Computed values

Crystal & Symmetry & Case & measured & Method & Remark & Result \\
\hline
KAg2AlF6 & R-3 & - & - & DFT-HSE06 & - & calculated widest gap in the density of states around EF 4.542 eV; calculated E_LUMO − E_HOMO 4.542 eV \\
Ba2 Cd2 Sb3 & C2/m & - & - & DFT-HSE06 & - & calculated widest gap in the density of states around EF 0.488 eV; calculated E_LUMO − E_HOMO 0.488 eV \\
Al1 As2 Ga6 P5 & P1 & substitutional zinc on the gallium site (site 5 of 6), 1 in 12 & - & EV93 & - & calculated widest gap in the density of states around EF 1.791 eV; calculated E_LUMO − E_HOMO 0.000 eV \\
Br1 I1 N2 Sr4 & R3̄m & substitutional oxygen on the nitrogen site, 1 in 8 & - & DFT-HSE06 & - & calculated widest gap in the density of states around EF 2.498 eV; calculated E_LUMO − E_HOMO 0.000 eV \\
ordered Ga₀.₅Al₀.₅N & P4/nmm & neutral aluminum on the gallium site, 32-atom cell & - & SCAN+rVV10 & - & calculated widest gap in the density of states around EF 2.665 eV; calculated E_LUMO − E_HOMO 2.665 eV \\
InSb (indium(III) antimonide) & - & - & band gap 0.18 eV (cubic, 300 K) & mBJ & - & calculated widest gap in the density of states around EF 0.293 eV; calculated E_LUMO − E_HOMO 0.293 eV \\
Cd3 Hg4 Te8 Zn1 & Pm & - & - & DFT-HSE06 & - & calculated widest gap in the density of states around EF 0.595 eV; calculated E_LUMO − E_HOMO 0.595 eV \\
Cd3 S4 Te2 Zn3 & P3m1 & neutral tellurium on the sulfur site (site 2 of 4), 36-atom cell & - & HSE12s & - & calculated widest gap in the density of states around EF 1.452 eV; calculated E_LUMO − E_HOMO 1.452 eV \\
GdNbO4 & C2/c & - & band gap 4.93 eV (monoclinic fergusonite, powder, UV-vis diffuse reflectance) & r²SCAN+SOC & - & calculated widest gap in the density of states around EF 3.954 eV; calculated E_LUMO − E_HOMO 3.954 eV \\
MgY2ZrO6 & P21/c & neutral O vacancy (site 2 of 3), 40-atom cell & - & r²SCAN+rVV10 & - & calculated widest gap in the density of states around EF 3.139 eV; calculated E_LUMO − E_HOMO 1.622 eV \\
O6 Ra2 Sn1 Zr1 & Fm3̄m & - & - & HSE12 & - & calculated widest gap in the density of states around EF 6.111 eV; calculated E_LUMO − E_HOMO 6.111 eV \\
Cd7ZnSe5Te3 & P3m1 & P substituting for Se (site 3 of 5), 1 in 15 & - & DFT-HSE06 & doubtful & calculated widest gap in the density of states around EF 0.965 eV \\
Ba1 Cd1 S2 & Pnma & substitutional gold on the cadmium site, 1 in 8 & - & DFT-r2SCAN & doubtful: this method may have relaxed the cell to another structure than the given one & calculated widest gap in the density of states around EF 1.870 eV; calculated E_LUMO − E_HOMO 0.000 eV \\
In3 N8 Sc3 Y2 & Cmm2 & - & - & DFT-HSE06 & - & calculated widest gap in the density of states around EF 2.452 eV; calculated E_LUMO − E_HOMO 2.452 eV \\
Sn₃O₄ (tritin tetroxide) & P2₁/c & substitutional antimony on the tin site (3-fold site), 1 in 12 & Sn3O4 (P21/c): band gap 2.46 eV (powder, nanostructure, UV-vis diffuse reflectance) & DFT-HSE06 & - & calculated widest gap in the density of states around EF 1.442 eV; calculated E_LUMO − E_HOMO 0.000 eV \\
ordered Si₁.₂₅Ge₁.₇₅N₄ & P1 & - & - & DFT-r2SCAN & - & calculated widest gap in the density of states around EF 3.798 eV; calculated E_LUMO − E_HOMO 3.798 eV \\
B5PAs2Sb2 & Imm2 & - & - & DFT (LDA) & - & calculated widest gap in the density of states around EF 0.472 eV; calculated E_LUMO − E_HOMO 0.472 eV \\
Ca1 Pb2 Sr1 Te4 & P2/m & substitutional aluminum on the lead site (site 1 of 2), 1 in 8 & - & DFT-HSE06 & - & calculated widest gap in the density of states around EF 0.622 eV; calculated E_LUMO − E_HOMO 0.289 eV; M_tot per cell 1 μ_B; maximum site-projected spin moment 0.360 μ_B \\
O2I & P21/c & neutral O vacancy (site 3 of 4), 24-atom cell & - & DFT (LDA) & - & calculated widest gap in the density of states around EF 1.496 eV; calculated E_LUMO − E_HOMO 1.496 eV \\
O8 Sr2 Zr3 & C2/m & - & - & DD-r²SCANH & - & calculated widest gap in the density of states around EF 6.915 eV; calculated E_LUMO − E_HOMO 6.915 eV \\
O4 Ta1 V1 & C2/m & neutral tantalum-site vacancy, 36-atom cell & - & HSE12s & doubtful & calculated widest gap in the density of states around EF 1.714 eV \\
Al1 O4 W1 & C2/m & substitutional phosphorus on the oxygen site (site 1 of 3), 6.25% P & - & DFT-PBEsol & - & calculated widest gap in the density of states around EF 0.585 eV; calculated E_LUMO − E_HOMO 0.000 eV \\
NiAs-type MgTe & P63/mmc & Ti substituting for Mg, 1 in 36 & undoped MgTe (phase not stated): band gap 3.49 eV & ωB97X & doubtful & calculated widest gap in the density of states around EF 5.394 eV; calculated E_LUMO − E_HOMO 5.394 eV \\
Cu2 Mg1 S4 Si1 & Pmn2₁ & substitutional strontium on the magnesium site, 1 in 4 & undoped Cu2 Mg1 S4 Si1 (Pmn21): band gap 3.2 eV (powder, UV/Vis/NIR diffuse reflectance) & DD-PBE0 & - & calculated widest gap in the density of states around EF 2.947 eV; calculated E_LUMO − E_HOMO 2.947 eV \\
ordered Mg₀.₅Cd₀.₅O & Pmmn & - & - & DFT-PBEsol & - & calculated widest gap in the density of states around EF 1.083 eV; calculated E_LUMO − E_HOMO 1.083 eV \\
Tl₂O (thallous oxide) & R3̄m & substitutional zinc on the thallium site (site 2 of 2), 1 in 16 & - & vdW-DF2 & - & calculated widest gap in the density of states around EF 0.699 eV; calculated E_LUMO − E_HOMO 0.000 eV \\
antifluorite lithia & - & substitutional aluminum on the lithium site, 1 in 32 & undoped Li2O (Fm-3m): band gap 8.0 eV & DFT-PBEsol & - & calculated widest gap in the density of states around EF 4.657 eV; calculated E_LUMO − E_HOMO 0.000 eV \\
black zinc diphosphide & - & substitutional beryllium on the phosphorus site (site 1 of 4), 1 in 32 & undoped ZnP2 (beta, monoclinic, P21/c): band gap 1.6 eV (exciton optical spectroscopy) & DFT-HSE06 & - & calculated widest gap in the density of states around EF 1.443 eV; calculated E_LUMO − E_HOMO 0.000 eV \\
Ba1 O9 Sr2 Ti3 & P4/mmm & neutral strontium-site vacancy, 30-atom cell & - & WC & doubtful: the moment doesn't fit the electron count, so bands are partly filled on this k-mesh & calculated widest gap in the density of states around EF 1.656 eV; calculated E_LUMO − E_HOMO 0.000 eV \\
HgIn₂S₄ (mercury indium sulfide) & Fd3̄m & neutral sulfur on the mercury site, 28-atom cell & undoped HgIn2S4 (spinel, Fd-3m): band gap 2.0 eV (300 K, direct, optical) & DFT-HSE06 & - & calculated widest gap in the density of states around EF 0.847 eV; calculated E_LUMO − E_HOMO 0.847 eV \\
Cu2 Se2 Si1 Te2 Zn1 & Fmm2 & neutral tellurium on the silicon site, 32-atom cell & - & PBE0 & - & calculated widest gap in the density of states around EF 1.499 eV; calculated E_LUMO − E_HOMO 1.499 eV \\
InGa2P3 & C2 & neutral In-on-Ga antisite (site 2 of 2), 36-atom cell & - & DD-r²SCANH & - & calculated widest gap in the density of states around EF 2.276 eV; calculated E_LUMO − E_HOMO 2.276 eV \\